DFT results

[MACE-MPA-0 (machine-learned potential)] Ni2CuSn in Ama2, ε_biax = -0.5% in the (001) plane: mean atomic volume = 13.3 Å³ per atom [expt.: unstrained Ni2CuSn (Fm-3m): volume 13.05 Å³/atom (diffraction)]
[r²SCAN] Cs2CdPbBr6 in P4/mmm: calculated VBM–CBM gap = 1.16 eV
[GLLB-SC] LiNbO3-type zinc metagermanate, ε_biax = +1% in the (10-10) plane: calculated lowest direct band-gap energy E_dir = 2.706 eV
[GGA-PBEsol] PtAg in Pm, lattice fixed to that of AuAg: near-Fermi-level density of states (DOS, window half-width ≈ 0.2 eV) = 0.656 states/eV per atom
[HSE06@PBE] SnPBr in P3m1: calculated VBM–CBM gap = 1.27 eV
[DFT-LDA] Sr2GaNbO6 in P4/mmm: electron effective mass m* = 0.39 m_e
[GGA-PBEsol] TaMoSe4, ultrathin sheet, in-plane uniaxial ε = +2%, ⊥ shortest lattice translation: vacuum work function = 5.50 eV
[PBE+D3] BaSnS2 in P21/c: calculated VBM–CBM gap = 1.70 eV [expt.: band gap 2.4 eV (monoclinic)]
[GW (G0W0@PBEsol)] wurtzite gallium(III) phosphide, ε_biax = +1% in the (10-10) plane: calculated VBM–CBM gap = 1.95 eV [expt.: GaP (P63mc): band gap 2.19 eV (nanostructure, film, 10 K, photoluminescence excitation)]
[MACE-MPA-0+D3(BJ) (machine-learned potential)] Lu2TaNbO8 in P2, uniaxial [100] strain of -1.5%: mean atomic volume = 11.7 Å³ per atom
[SevenNet-0 (machine-learned potential)] ordered Zn0.8Cd0.2S in I-4m2: G_Hill = 27.07 GPa, Hill Young's modulus EH = 71.62 GPa, elastic stiffness coefficient c11 = 110.8 GPa, elastic stiffness coefficient c12 = 35.19 GPa, elastic stiffness coefficient c13 = 55.97 GPa, elastic stiffness coefficient c33 = 91.62 GPa
[HSE] ScYAl2O6 in R3: calculated VBM–CBM gap = 6.69 eV
[HSE03] ordered Mg0.125Zn0.875O in P3m1: calculated lowest direct band-gap energy E_dir = 2.462 eV
[GGA-PBE] double perovskite MgLa2TiO6, uniaxial [100] strain of +3%: mean atomic volume = 12.6 Å³ per atom [expt.: unstrained MgLa2TiO6 (P21/c): volume 12.10 Å³/atom (diffraction)]
[DFT-LDA] NbZrO4 in P4/mmm, uniaxial [110] strain of +1.2%: near-Fermi-level density of states (DOS, window half-width ≈ 0.2 eV) = 0.710 states/eV per atom
[GGA-PBE] Pb2HfSnO6 in P4/mmm: formation energy = -1.99 eV per atom